Simulation summary

Task: estimate the r2SCAN+U result for MnWO4 (F-43m).
Answer: volume per atom 27.9 Å^3/atom
When MnWO4 (P2/c) is measured, the volume is 11.53 Å³/atom (diffraction).

Q: What does DFT-HSE06 give for Ag$_2$SnTe$_2$ (P6$_3$/mmc, #194)?
A: The calculated direct band gap is 0.73 eV.

Task: estimate the DFT-r2SCAN result for K7LiSi8 (Pa-3).
Answer: volume per atom 30.5 Å^3/atom

Q: What does r2SCAN+U give for FeO (C2/c, #15)?
A: The highest magnetic moment on any atom is 3.39 Bohr magnetons, the μ$_{0M}$ is 0.00 T and the energy gain of the FM state over the most stable alternative spin configuration is -54 meV per magnetic atom.
As measured, FeO (Fm-3m) has an ordered moment of 4.03 μB (for Fe, for the composition Fe₀.₉₉O, at 8 K, by neutron diffraction, on a powder).

Q: What does r2SCAN+rVV10 give for Heusler Rh$_2$MnGe?
A: The highest magnetic moment on any atom is 3.85 Bohr magnetons, the μ$_{0M}$ is 1.07 T, the absolute value of the spin polarization at E$_F$ is 83 % and the energy gain of the FM state over the most stable alternative spin configuration is 47 meV per magnetic atom.
As measured, it has a saturation moment per atom of 1.16 μB (L2_1 Heusler).

Q: What does PBEsol+DMFT at 600 K, paramagnetic give for BaMn2P2 (I4/mmm) (double counting: following, kelvin: 600)?
A: The PM-phase electronic gap within DMFT is 0.0 eV, the largest long-lived local moment along one axis in paramagnetic DMFT is 4.4 Bohr magnetons and the largest DMFT instantaneous local moment m$_{inst}$ along the spin quantisation axis is 4.43 Bohr magnetons.

Q: What does DFT-r2SCAN give for SiAs$_2$ (P-42m, #111)?
A: The net spin moment is 0.00 μB per atom.

Q: What does HSEsol give for Rb$_2$BiCuCl$_6$ (Fm-3m, #225)?
A: The volume per atom is 27.4 Å^3/atom.

Q: What does r2SCAN+U+rVV10 give for TlMnCl$_3$ (Imma, #74)?
A: The net spin moment is 0.00 μB per atom.

Q: What does r2SCAN+rVV10 give for LiPtAuZn (I4/mmm, #139)?
A: The volume per atom is 14.2 Å^3/atom.

Q: What does r2SCAN+rVV10 give for LiCuS (P6$_3$/mmc, #194)?
A: The crystal density is 3.92 g/cm^3 and the E$_{coh}$ is 3.73 eV/atom.

Q: What does r2SCAN+rVV10 give for YCoSn (P-62m, #189)?
A: The net spin moment is 0.00 μB per atom.